First-principles data

r²SCAN predicts that TiGeSi₂O₈ (#71) has a formation enthalpy of -2.70 eV atom⁻¹.
HSEsol gives the Ru-Ga compound RuGa₂ (#70) a theoretical minimum vertical band gap of 1.490 eV.
PET-MAD-S 1.6 (machine-learned potential) gives TaW₃CN₃ (#156) a bulk elastic modulus of 307 GPa.
MACE-MPA-0 (machine-learned potential) predicts that rhombohedral barium metatitanate has a C44 of 37.62 GPa, a Voigt-Reuss-Hill Poisson ratio ν_VRH of 0.294, a polycrystalline P-wave velocity of 5.411 km s⁻¹, a vt (polycrystal) of 2.921 km s⁻¹ and an elastic-constant Debye temperature TD of 407.9 K. When BaTiO3 (P4mm) is measured, the Poisson's ratio is 0.31 (polycrystal), the longitudinal speed of sound is 5.47 km/s (thickness mode of piezoelectric plate) and the transverse speed of sound is 3.16 km/s (ceramic, poled, 90° cut to poling axis).